Computed values

Pb2Sn2S3Te (Pmm2) was studied in PET-OMat-S (machine-learned potential), where its ΔHf equals -0.42 eV atom⁻¹.
Within r2SCAN, trigonal Cd2MgSSe2 (P-3m1, No. 164) is found to have a ΔHf of -0.93 eV atom⁻¹.
gittinsite (CaZrSi2O7) was studied in DD-r²SCANH, where its calculated minimum vertical band gap equals 8.181 eV.
Within r2SCAN, hexagonal VCoGe (vanadium cobalt germanide) (P6_3mc, No. 186) is found to have a bulk modulus B of 171 GPa.
trigonal ZrV2SiC4 (P3m1, No. 156) was studied in MS-PBEl, where its V/N equals 12.2 A^3/atom.
cubic RhBiS (rhodium bismuth sulfide) (P2_13, No. 198) (pressure: 3 GPa) was studied in HSEsol, where its calculated band-gap energy equals 0.92 eV.
tetragonal Ti-Zn-In compound TiZnIn2 (P4/mmm, No. 123) was studied in r2SCAN, where its elastic constant C13 equals 57.02 GPa, its elastic constant C33 equals 167.5 GPa, its elastic constant C44 equals 52.48 GPa, its Hill-averaged Poisson ratio equals 0.255, its vL (polycrystal) equals 4.672 km/s and its isotropic aggregate VS equals 2.679 km/s.
Within r2SCAN, monoclinic Zr2CoGe (zirconium cobalt germanide) (P2_1/m, No. 11) (-0.5% (010) biaxial strain) is found to have a DOS near EF (about ±0.2 eV) of 0.908 states/eV per atom, a total energy per atom referenced to zero strain of 0.522 meV/atom and an average of the two in-plane principal stresses (tension taken as positive) of -0.925 GPa.
Within MS0, hexagonal VNi3Si2 (vanadium nickel silicide) (P-6m2, No. 187) is found to have a DOS near EF (about ±0.2 eV) of 0.683 states/eV per atom.
Within PBEsol+DMFT, tetragonal Cr-Al compound CrAl3 (I4/mmm, No. 139) (under uniaxial strain of -2% in the [001] direction) (remark: not the ground state) is found to have a calculated band-gap energy of 0.00 eV.
Within PBEsol, EuPd (Cmcm) is found to have an average vF of 0.369 10⁵ m/s, a DOS spin polarization near EF of 95.74 % and a largest on-site spin moment of 6.516 Bohr magnetons.
SbSO (I4/mmm) was studied in LAK, where its V/N equals 18.2 A^3/atom.
Within PET-OMAD-S (machine-learned potential), orthorhombic Ag-Sn compound Ag2Sn (Cmcm, No. 63) (in the Ag2Al lattice) is found to have a bulk modulus B of 207 GPa.
trigonal La3YLu2O9 (lanthanum yttrium lutetium oxide) (P3m1, No. 156) (-2% (10-10) biaxial strain) was studied in r2SCAN, where its total energy per atom referenced to zero strain equals 3.789 meV/atom and its average of the two in-plane principal stresses (tension taken as positive) equals -1.950 GPa.
Within rVV10, triclinic C14H12O8S4 (P-1, No. 2) (-2% (001) biaxial strain) is found to have a calculated minimum vertical band gap of 0.660 eV.
Within HSE06+D3, cubic methane (CH4) (I-43m, No. 217) (remark: doubtful: two programs disagree under rev-vdW-DF2) is found to have a unit cell dimension a of 4.542 Å.
RbAuH2S2 (Pm) was studied in PBEsol, where its ΔHf equals -0.36 eV atom⁻¹.
Within HSE06, B8 barium monoxide (-0.8% (11-20) biaxial strain) is found to have an energy at which optical absorption first reaches 10 per micrometre of 5.138 eV, a reflectivity at 589 nm of 10.89 %, a refractive index at 589 nm of 1.985, an extinction coefficient k at 589 nm of 0.000, a refractive index at 193 nm of 2.386 and an extinction coefficient k at 193 nm of 0.836. Experimentally, unstrained BaO (Fm-3m) has a refractive index of 1.98 (at 589 nm, made by fusion).
Within r2SCAN, cubic Ti-Ta-Fe-Co compound TiTaFeCo (F-43m, No. 216) is found to have a ΔHf of -0.23 eV atom⁻¹.
Hg2SnGeSb3P (P1) was studied in r2SCAN, where its V/N equals 30.6 A^3/atom.
Within r²SCANh, triclinic C14H8Hg2I4S6 (P-1, No. 2) is found to have a calculated band-gap energy of 2.65 eV.
Within PBEsol, monoclinic ZrW2TiC4 (zirconium tungsten titanium carbide) (C2/m, No. 12) (+2.4% (001) biaxial strain) is found to have a V/N of 11.0 A^3/atom.
rhombohedral Sc2InSe (scandium indium selenide) (R3m, No. 160) was studied in r²SCAN+rVV10, where its DOS near EF (about ±0.2 eV) equals 0.614 states/eV per atom and its average vF equals 3.527 10⁵ m/s.
rock-salt thallium(I) chloride (+2% (110) biaxial strain) was studied in PBEsol, where its V/N equals 32.3 A^3/atom. In the lab, unstrained TlCl (Pm-3m) shows a volume of 29.68 Å³/atom (diffraction).
Within r2SCAN, orthorhombic Sr2Y2CuAgO8 (Amm2, No. 38) is found to have a DOS near EF (about ±0.4 eV) of 0.224 states/eV per atom.
hexagonal YHI2 (P6_3/mmc, No. 194) was studied in rev-vdW-DF2, where its theoretical density equals 5.439 g/cm3, its average distance from each atom to its closest neighbor equals 2.705 Å, its unit cell dimension a equals 3.970 Å, its unit cell dimension c equals 15.38 Å and its mean bond length between the Y site and its 3 nearest neighbours equals 2.292 Å.
Within r2SCAN, monoclinic hexaindium heptasulfide (In6S7) (P2_1/m, No. 11) (+1.5% (001) biaxial strain) is found to have a calculated band-gap energy of 0.59 eV. In experiments on unstrained In6S7 (P21/m), the band gap is 0.64 eV (single crystal, electrical conductivity and Hall coefficient against temperature).
Mg2TeO5 (Cmcm) was studied in mTASK, where its energy at which optical absorption first reaches 10 per micrometre equals 5.425 eV, its reflectivity at 589 nm equals 6.054 %, its refractive index at 589 nm equals 1.653, its extinction coefficient k at 589 nm equals 0.000, its refractive index at 193 nm equals 1.698 and its extinction coefficient k at 193 nm equals 0.436.
Within PET-MAD-S 1.6 (machine-learned potential), La6PAs5 (C2/m) (remark: without LO-TO splitting) is found to have a highest phonon wavenumber at q = 0 (without LO–TO splitting) of 215 cm⁻¹.
Within mBEEF, monoclinic Ti6C5O (C2/m, No. 12) (remark: doubtful: it includes the strain energy of another functional's geometry) is found to have a ΔHf of -1.31 eV atom⁻¹.
Within HSE03+SOC, MgZr3Ir2NiGa2 (Amm2) is found to have a DOS near EF (about ±0.2 eV) of 0.502 states/eV per atom.
monoclinic NbMoCr3C2 (niobium molybdenum chromium carbide) (Cm, No. 8) was studied in PBEsol, where its V/N equals 10.5 A^3/atom.